VN (P63/mmc), (10-12) surface by DFT-r2SCAN => electron work function 3.81 eV; vs lab value: VN (Fm-3m): work function 2.75 eV (thermionic emission)
Sr2MgPbO (P4/mmm) by r2SCAN+rVV10 => ρ$_{calc}$ 5.86 g/cm³, cohesive energy (E$_{coh}$) 3.77 eV per atom, Fermi-level density of states 0.174 per eV per atom
Pt-Cu-Ga compound Pt$_2$CuGa (I4/mmm) by DFT-r2SCAN => ρ$_{calc}$ 15.60 g/cm³, energy relative to competing phases -30 meV atom⁻¹, cohesive energy (E$_{coh}$) 5.04 eV per atom, Fermi-level density of states 0.24 per eV per atom
zirconium titanium oxide (Zr$_2$TiO$_6$) (P-31m) by DFT-r2SCAN => formation energy from the elements -3.36 eV per atom
TlAgRhMo$_2$O$_3$(PO$_4$)$_3$ (P2$_1$/m) by r2SCAN+U => total magnetic moment per atom 0.00 μ_B/atom
iron aluminum silicide (Fe$_2$Al$_2$Si$_3$) (P1) by DFT-r2SCAN => formation energy from the elements -0.19 eV per atom
Fe-Pd compound Fe$_4$Pd (I4/mmm) by DFT-r2SCAN (remark: the magnetic order is undecided) => site magnetic moment (max.) 3.15 Bohr magnetons, saturation magnetization 0.00 T, magnitude of the spin polarization at the Fermi level 0.00 %, energy gain of the FM state over the most stable alternative spin configuration -2 meV per magnetic atom
PtGaAl (F-43m) by DFT-PBEsol => total magnetic moment per atom 0.00 μ_B/atom
CsCl-type CsAu (Pm-3m), start: HSE06 by GW (G0W0@HSE06) => calculated energy gap 2.35 eV; vs lab value: band gap 2.5 eV
Pr2IrPt3 (P4332) by DFT-r2SCAN => Pt d DOS at E$_F$ 0.48 per eV per Pt atom
MnMoO4 (Pnma) by DFT-HSE06 => total magnetic moment per atom 0.00 μ_B/atom
palladium titanium oxide (PdTiO$_2$) (Pmma) by r2SCAN+U => formation energy from the elements -2.43 eV per atom
hafnium silicide (Hf$_3$Si$_8$) (Pmn2$_1$), non-spin-polarized by DFT-r2SCAN => formation energy from the elements -0.31 eV per atom
Hg$_3$O$_2$(TeO$_3$) (P6$_3$mc) by r2SCAN+rVV10 => ρ$_{calc}$ 9.17 g/cm³, cohesive energy (E$_{coh}$) 2.67 eV per atom
Mo4Fe3Si5 (Amm2) by DFT-r2SCAN => ρ$_{calc}$ 7.77 g/cm³, energy relative to competing phases 68 meV atom⁻¹, cohesive energy (E$_{coh}$) 5.29 eV per atom, Fermi-level density of states 0.54 per eV per atom
titanium ruthenium oxide (Ti$_2$RuO$_7$) (P2$_1$/c) by r2SCAN+rVV10 => site magnetic moment (max.) 1.03 Bohr magnetons, saturation magnetization 0.00 T, magnitude of the spin polarization at the Fermi level 0.00 %, energy gain of the FM state over the most stable alternative spin configuration -101 meV per magnetic atom
YbSiN2 (P21/c) by DFT-r2SCAN => shear elastic modulus 38 GPa, Young's modulus (Y) 103 GPa
iron cobalt boride (FeCoB) (Fmmm) by DFT-r2SCAN => shear elastic modulus 148 GPa, Young's modulus (Y) 375 GPa
SmPtGeBr$_7$ (P-1) by r2SCAN+rVV10 => formation energy from the elements -1.14 eV per atom
cesium antimony bromide (P-3m1), gap: G0W0, wavelength: 589, thickness: 500 by r2SCAN+rVV10 with independent particles and G0W0's gap, where absorption reaches 1 per μm (remark: by direct transitions alone, 0.07 eV above the indirect gap) => photon energy at which the absorption coefficient reaches 1 μm⁻¹ 3.22 eV
Y2Co2Se5 (P-4m2) by r2SCAN+rVV10 => total magnetic moment per atom 0.00 μ_B/atom
mercury niobium selenide (HgNbSe$_3$) (Cmcm) by r2SCAN+rVV10 => ρ$_{calc}$ 7.86 g/cm³, energy relative to competing phases 130 meV atom⁻¹, cohesive energy (E$_{coh}$) 3.70 eV per atom, Fermi-level density of states 0.41 per eV per atom
Al$_3$CO$_2$ (P1) by r2SCAN+rVV10 => calculated E$_g$^dir 0.64 eV
Y3MnO6 (P21/c) by r2SCAN+U => ρ$_{calc}$ 5.48 g/cm³, energy relative to competing phases 114 meV atom⁻¹